Computed values

DFT-PBEsol gives Pb3SiGe4 (P3m1) (remark: doubtful: it includes the strain energy of another functional's geometry) a formation energy of 0.24 eV per atom.

rSCAN gives TiV3O8 (No. 10) a density of states within about 0.4 eV of the Fermi level of 0.402 states/eV per atom, a spin polarisation near the Fermi level of 99.56 % and a largest spin moment on one atom of 1.307 μB.

DFT-PBE predicts that Ga3Al3Sb5P (No. 156) has a formation energy of -0.16 eV per atom.

DFT (LDA) gives Co2PtNi (No. 47) a density of states within about 0.2 eV of the Fermi level of 1.180 states/eV per atom, a mean Fermi velocity of 2.768 10⁵ m/s, a spin polarisation near the Fermi level of -71.79 % and a largest spin moment on one atom of 1.831 μB.

DFT-PBE predicts that CsCdClI2 (No. 47) (-1% biaxial strain in the (010) plane) has an energy relative to the unstrained cell of 0.973 meV/atom and a mean in-plane stress, positive in tension of -0.337 GPa.

DFT-r2SCAN predicts that ordered Mg0.2Zn0.8O (No. 12) has a shortest distance from Zn to its first shell of neighbours of 2.124 Å and a longest distance from Zn to its first shell of neighbours of 2.143 Å.

GFN1-xTB (tight binding) gives Si7Ge3Sn4 (No. 44) a volume of 25.2 Å³ per atom.

DFT-PBEsol predicts that BaSrTi2O6 (No. 99) (+3% biaxial strain in the (001) plane) has an energy relative to the unstrained cell of 21.11 meV/atom and a mean in-plane stress, positive in tension of 8.986 GPa.

DFT-r2SCAN predicts that Ni3Pd3Sn2 (No. 25) (on the lattice of Ni3Cu3Sn2) has a density of states within about 0.2 eV of the Fermi level of 0.444 states/eV per atom.

DFT-PBEsol predicts that ZnCdSeTe (No. 25) (-2% uniaxial strain along [010]) has a calculated band gap of 0.52 eV.

DFT-r2SCAN predicts that PdAu (No. 227) has a volume of 16.2 Å³ per atom.

DFT-PBE gives K2MgHfO4 (No. 12) (+2% uniaxial strain along [001]) an energy relative to the unstrained cell of 2.383 meV/atom and a uniaxial stress, positive in tension of 2.672 GPa.

HSEsol predicts that a sheet of AuHO2 has a calculated band gap of 2.99 eV.

DFT-r2SCAN gives NiAg2Al5 (No. 25) (+2.4% biaxial strain in the (001) plane, other dimensions held) a calculated band gap of 0.00 eV.

MACE-MPA-0+D3(BJ) (machine-learned potential) predicts that zinc-blende HgO has a formation energy of -0.34 eV per atom. In experiments on HgO (yellow, orthorhombic, Pnma), the formation enthalpy is -90.83 kJ/mol (298 K).

DFT-PBE predicts that alpha-Al2O3 (R-3c) (-2.4% biaxial strain in the (0001) plane) has a volume of 8.4 Å³ per atom. Measurements on unstrained Al2O3 (R-3c) find a volume of 8.47 Å³/atom (diffraction).

DFT-PBEsol predicts that Na3Ag3O2I2 (No. 115) (+1% biaxial strain in the (001) plane) has a volume of 19.5 Å³ per atom.

DFT-PBEsol predicts that ordered Mg0.5Zn0.5O (No. 156) (-4.5% biaxial strain in the (0001) plane, other dimensions held) has an energy relative to the unstrained cell of 52.74 meV/atom and a mean in-plane stress, positive in tension of -16.93 GPa.

DFT (LDA) predicts that B2 TiCo (-2.25% uniaxial strain along [111], other dimensions held) has a density of states within about 0.2 eV of the Fermi level of 1.267 states/eV per atom, a mean Fermi velocity of 3.451 10⁵ m/s and a largest spin moment on one atom of 0.000 μB.

HSE03 predicts that ScInBi2O6 (No. 146) (+2.25% shear strain between [0001] and [11-20]) has a calculated band gap of 3.88 eV.

DFT-PBE predicts that Ag2CuSn (No. 11) (-2.4% biaxial strain in the (001) plane) (remark: doubtful: the k-mesh, or the interpolation on it, may be too coarse) has a density of states within about 0.2 eV of the Fermi level of 0.264 states/eV per atom.

DFT-PBE gives Si2GeSn (P3m1) (-3% uniaxial strain along [11-20]) a density of states within about 0.2 eV of the Fermi level of 0.077 states/eV per atom.

PET-OMat-S+D3(BJ) (machine-learned potential) gives Ta2NbSbO10 (No. 25) (remark: without LO-TO splitting) a highest zone-center phonon frequency of 859 cm⁻¹.

DFT-PBE gives Pb4SSeTe2 (No. 10) (+5.4% shear strain between [100] and [010]) an energy relative to the unstrained cell of 7.642 meV/atom and a shear stress of 1.423 GPa.